Ba8Ga8O19 in C2/m by HSE06 -> calculated band gap 2.51 eV
rhombohedral O4 Sr1 U1 in R-3m by HSE06 -> calculated band gap 3.55 eV
monoclinic In12 O28 Ru1 V3 in Cm by HSE06 -> calculated band gap 2.40 eV
orthorhombic Al1 Er2 Os2 in Immm by r²SCAN (remark: 4f levels left out) -> calculated band gap 0.00 eV
orthorhombic Ga1 Pr2 Se1 in Cmcm by HSE06 (remark: 4f levels left out) -> calculated band gap 0.00 eV
Ni3V2O8 in Cmce by HSE06 -> calculated band gap 4.04 eV [observed: band gap = 2.29 eV (Kagome staircase, single crystal, 300 K, optical absorption)]
rhombohedral La4 O12 Ti3 in R-3 by TASK -> calculated band gap 3.84 eV [observed: band gap = 3.95 eV (powder, diffuse reflectance onset)]
monoclinic Mg6 S1 Se5 in C2/m by r²SCAN -> calculated band gap 2.58 eV